Q: What does PET-MAD-S 1.6 (machine-learned potential) give for Hg₂NaKBr₆ (R3̄)?
A: The volume is 35.9 Å³ per atom.

Task: estimate the r²SCAN+SOC result for GaLa₄Sb (C2/c).
Answer: volume 31.6 Å³ per atom

Q: What does r2SCAN give for CdPb₃S₂Se₂ (R3̄m)?
A: The volume is 26.3 Å³ per atom.

Task: estimate the r²SCAN+D3(BJ) result for Bi₃SbAs₄Se₄ (Cm).
Answer: volume 27.4 Å³ per atom

Task: estimate the rVV10 result for SiP (R3̄m).
Answer: volume 21.0 Å³ per atom
Experiment gives SiP (Cmc21) a volume of 20.64 Å³/atom (293 K, diffraction).

Task: estimate the r2SCAN result for Ta4Mo2ZnGa3 (Amm2).
Answer: volume 15.9 Å³ per atom

Q: What does r2SCAN give for CaMgO₂ (Pmmn)?
A: The volume is 11.7 Å³ per atom.

Q: What does rVV10 give for Zr2SeTe3 (P-3m1)?
A: The volume is 30.2 Å³ per atom.

Q: What does PBEsol give for AgPt₂Ge (C2/m)?
A: The volume is 15.5 Å³ per atom.

Q: What does rigid-ion Morse (force field) give for SnBa₄GeO₈ (Pm)?
A: The volume is 19.1 Å³ per atom.

Task: estimate the PBEsol result for ScTi3 (Cmcm).
Answer: volume 18.0 Å³ per atom

Task: estimate the r2SCAN result for InScAl2O6 (Cm).
Answer: volume 10.0 Å³ per atom

Q: What does PBEsol give for GaAgS₂ (I4/mcm)?
A: The volume is 19.3 Å³ per atom.
Measurements on GaAgS2 (I-42d) find a volume of 21.15 Å³/atom (diffraction).

Q: What does rVV10 give for VMoNbS6 (Cm)?
A: The volume is 18.6 Å³ per atom.

Task: estimate the rev-vdW-DF2 result for GaN (P-6m2).
Answer: volume 13.7 Å³ per atom
Measurements on GaN (P63mc) find a volume of 11.52 Å³/atom (diffraction).

Q: What does PBEsol give for NiInO₃ (Pnma) (remark: doubtful)?
A: The volume is 10.0 Å³ per atom.

Q: What does PBEsol give for InAl₂As₃ (Cmc2₁)?
A: The volume is 24.4 Å³ per atom.

Task: estimate the r2SCAN result for Ag8Ge (I4/mmm).
Answer: volume 17.3 Å³ per atom

Q: What does MACE-MPA-0 (machine-learned potential) give for Co4Ag4Cu3Ru (Cm)?
A: The volume is 14.1 Å³ per atom.

Task: estimate the LDA result for HfNiAs₂ (P4/nmm).
Answer: volume 15.2 Å³ per atom

Task: estimate the LDA result for KNa2AsO4 (I-42m).
Answer: volume 14.1 Å³ per atom

Q: What does r2SCAN give for VCaRbI₅Cl (P1)?
A: The volume is 41.9 Å³ per atom.

Task: estimate the PBEsol result for NbNaK₂Se₄ (I4̄2m).
Answer: volume 28.9 Å³ per atom

Task: estimate the HSE06 result for Sr₂NH (R3̄m).
Answer: volume 19.8 Å³ per atom